Calculations on antifluorite Li2Se (at 1.5 GPa) with r2SCAN+D4 yield a calculated E_g^dir of 4.427 eV.

Experiment gives unstrained CuGaO2 (Pna21) a band gap of 1.47 eV (powder, diffuse reflectance absorption edge). With GW (G0W0@PBE), we obtain for delafossite CuGaO2 [No. 166] (+3.6% uniaxial strain along [0001]) a calculated E_g^dir of 2.699 eV.

With DFT-PBEsol, we obtain for BeZnSeTe [No. 156] (-1.5% biaxial strain in the (0001) plane, other dimensions held) a calculated E_g^dir of 1.393 eV.

Experiment gives BP (F-43m) a smallest direct gap of 4.25 eV (film, photo- and electroreflectance). Calculations on c-BP (+2.25% shear strain between [110] and [001]) with GW (G0W0@PBE) yield a calculated E_g^dir of 4.023 eV.

Calculations on GaAl2BN4 [No. 121] (+1.6% biaxial strain in the (100) plane, other dimensions held) with DFT (LDA) yield a calculated E_g^dir of 3.005 eV.

Calculations on BaBe2N2 [No. 140] with HSE06@PBE yield a calculated E_g^dir of 2.528 eV.

Calculations on NaInSe2 [No. 166] with DFT-PBEsol yield a calculated E_g^dir of 1.214 eV.

With PBE0, we obtain for ZrSiC2 [No. 156] (-3% biaxial strain in the (0001) plane) a calculated E_g^dir of 1.529 eV.

With PBEsol+D3(BJ), we obtain for antifluorite Li2Te [Fm-3m] a calculated E_g^dir of 3.411 eV.

Experiment gives CaS (Fm-3m) a smallest direct gap of 5.34 eV (NaCl type, single crystal, 2 K, direct gap at X point). With PBE+D3(BJ), we obtain for rock-salt CaS a calculated E_g^dir of 3.116 eV.

As measured, GaAs (F-43m) has a band gap of 1.43 eV (zincblende). Calculations on ZB GaAs with DFT-PBEsol yield a calculated E_g^dir of 0.419 eV.

Measurements on MgSiO3 (enstatite, Pbca) find a band gap of 8.8 eV (300 K, normal-incidence specular reflectance). Calculations on MgSiO3 ilmenite with optB88-vdW yield a calculated E_g^dir of 6.302 eV.

With DFT-PBE, we obtain for InAl2P2As [No. 119] a calculated E_g^dir of 1.603 eV.

Experiment gives BaS (NaCl type, Fm-3m) at ambient pressure a smallest direct gap of 3.94 eV (single crystal, 2 K, direct gap at X point). Calculations on rock-salt BaS (at 1 GPa) with HSE06@PBE yield a calculated E_g^dir of 3.094 eV.

Experimentally, unstrained GaP (F-43m) has a smallest direct gap of 2.78 eV (E0 end point of the alloy series). Calculations on zinc-blende GaP (-3% biaxial strain in the (111) plane, other dimensions held) with GW (G0W0@PBEsol) yield a calculated E_g^dir of 3.073 eV.

Measurements on KTaO3 (Pm-3m) at ambient pressure find a smallest direct gap of 4.15 eV (295 K, spectroscopic ellipsometry). Calculations on KTaO3 [Pm-3m] (at 6 GPa) with GW (G0W0@PBE) yield a calculated E_g^dir of 4.044 eV.